According to r2SCAN+rVV10, the (112̄0) face of LiMoC₂ (R3̄m, rhombohedral) (9.2 Å film) has a workfunction of 4.7 eV.
At the PET-OMat-S (machine-learned potential) level, ordered Hf₀.₅Ti₀.₅GeSi (F222, orthorhombic) (remark: without LO-TO splitting) shows an ω_max(Γ) of 315 cm^-1.
According to PET-OMAD-S (machine-learned potential), the (010) face of TaNb₂N₃ (Cm, monoclinic) (8.8 Å film) has a specific surface energy of 2.9 J/m2.
At the DFT-PBEsol level, TiRu (R3̄m, rhombohedral) shows an average volume per atom of 14 Å^3/atom. When TiRu (Pm-3m) is measured, the volume is 14.47 Å³/atom (diffraction).
At the DFT-PBEsol level, a neutral P vacancy in Au₂PbP₂ (Cmcm, orthorhombic) (30-atom cell) shows a mean outward NN displacement Δr around the defect of -0.007 Å and a max. displacement of host atoms of 1.624 Å.
According to DFT-PBE, a two-dimensional (2D) nanosheet of HfNbS₄ (P2/m, monoclinic) (1 layer) (remark: doubtful: it includes the strain energy of another functional's geometry) has an E_f of -1.3 eV/atom.
At the DFT-PBEsol level, a neutral Se vacancy in MgHgSeTe (P3m1) (36-atom cell) shows a mean outward NN displacement Δr around the defect of -0.096 Å and a max. displacement of host atoms of 1.767 Å.
According to r2SCAN+D3(BJ), a two-dimensional (2D) nanosheet of monoclinic GaTe (1 layer) has an electron affinity (EA) of 3.4 eV.
At the DFT-PBEsol level, the (001) surface of MgC2 (I4/mmm) (5.6 Å film) shows an ionization potential (IP) of 6.9 eV.
According to DFT-r2SCAN, the (001) face of rutile TiO₂ (8.8 Å film) (remark: doubtful: it includes the strain energy of another functional's geometry) has a specific surface energy of 1.4 J/m2. In experiments on TiO2 (rutile, P42/mnm), the mean surface energy is 2.2 J/m² (calorimetry).
At the DFT-PBE level, CsZnBr₃ (P6₃/mmc, hexagonal) shows an E_f of -1.3 eV/atom.
At the DFT-r2SCAN level, neutral interstitial Tl in NaCl-type TlBr (32-atom cell) (remark: doubtful) shows a M_tot per cell of 0.248 μB and a highest spin magnetic moment among all atomic sites of 0.025 μB.
According to DFT-PBEsol, the (112̄0) face of hexagonal WO₃ (P6/mmm, hexagonal) (12.3 Å film) has a specific surface energy of 1.4 J/m2.
According to HSEsol, a sheet of Ti3SSe5 has a calculated VBM–CBM gap of 1.5 eV.
At the AM05 level, Sb substituting for As in Li₂Mg₃As₂S (P4/mmm, tetragonal) (1 in 8) shows a density of states N(E) averaged over approximately EF ± 0.4 eV of 0.171 states/eV per atom.
According to DFT-PBEsol, KCuTiN₂ (P4̄m2, tetragonal) has a lattice parameter along the a axis of 3.550 Å and a c of 6.134 Å.
At the DFT-PBEsol level, the (001) face of CoPdGe₂ (P2₁, monoclinic) (9.7 Å film) shows a workfunction of 4.5 eV.
According to optB88-vdW, a two-dimensional (2D) nanosheet of SnPtSe₄ (C2/m, monoclinic) (1 layer) has a calculated VBM–CBM gap of 0.9 eV.
At the DFT-PBE level, ordered CuIn₀.₅Al₀.₅O₂ (P3̄m1, trigonal) shows an average volume per atom of 12 Å^3/atom.
At the DFT (LDA) level, a slab model of the (100) surface of ordered PtGe₀.₅Si₀.₅ (about 7 Å thick (on the ordered crystal's own axes), with Sn for the outermost Ge) shows a workfunction of 4.9 eV.
At the DFT-PBEsol level, a neutral Ga-on-Se antisite in a sheet of GaSe (36-atom cell) (remark: doubtful) shows a workfunction of 5.0 eV.
At the r2SCAN+rVV10 level, a two-dimensional (2D) nanosheet of beta-ZrNCl (1 layer) shows an E_f of -2.2 eV/atom.
According to PET-MAD-S 1.6 (machine-learned potential), the (110) face of LaTh₃Zn₂ (Fmm2, orthorhombic) (4.8 Å film) has a specific surface energy of 1.1 J/m2.
According to DFT-PBEsol, a neutral Al-on-W antisite (next to 8 Al and 4 Ni) in W₂NiAl₅ (P4/mmm, tetragonal) (32-atom cell) has a mean outward NN displacement Δr around the defect of -0.014 Å and a max. displacement of host atoms of 0.127 Å.
At the DFT-PBEsol level, the (111) surface of Sr2FeH6 (Fm-3m) (8.6 Å film) (remark: doubtful) shows an electron affinity (EA) of 1.1 eV.
According to DFT-PBEsol, TaW₆ (C2/m, monoclinic) has a lattice parameter along the a axis of 10.03 Å, a lattice parameter b of 3.171 Å, a c of 7.090 Å, a ρ of 19.10 g/cm^3, a mean NN distance of 2.730 Å and a cell angle beta (conventional cell) of 98.15 °.
At the DFT-PBE level, TiGe₃O₈ (Immm, orthorhombic) shows an average volume per atom of 10 Å^3/atom.
At the DFT-PBE level, pseudobrookite Fe₂TiO₅ (remark: not the ground state) shows an average volume per atom of 12 Å^3/atom. As measured, it has a volume of 11.32 Å³/atom (diffraction).
At the rev-vdW-DF2 level, ordered GeS₀.₅Se₀.₂₅Te₀.₂₅ (Pm, monoclinic) shows an E_f of -0.2 eV/atom.
According to DFT-PBE, a neutral P-on-As antisite (site 1 of 3) in ordered InP₀.₂₅As₀.₇₅ (R3m, rhombohedral) (32-atom cell) has a mean outward NN displacement Δr around the defect of -0.058 Å and a max. displacement of host atoms of 0.076 Å.
At the revPBE+D3(BJ) level, Ge substituting for In in InBP₂ (P4̄m2, tetragonal) (1 in 8) (remark: doubtful: it includes the strain energy of another functional's geometry) shows a substitution energy E_sub of 0.4 eV.
At the DFT-PBEsol level, ordered Mg₀.₅Hg₀.₅SiO₃ (R3, rhombohedral) shows a lattice parameter along the a axis of 4.863 Å, a c of 14.48 Å, a ρ of 6.332 g/cm^3, a mean NN distance of 1.858 Å and an average nearest-neighbor distance around O (CN = 2) of 1.813 Å.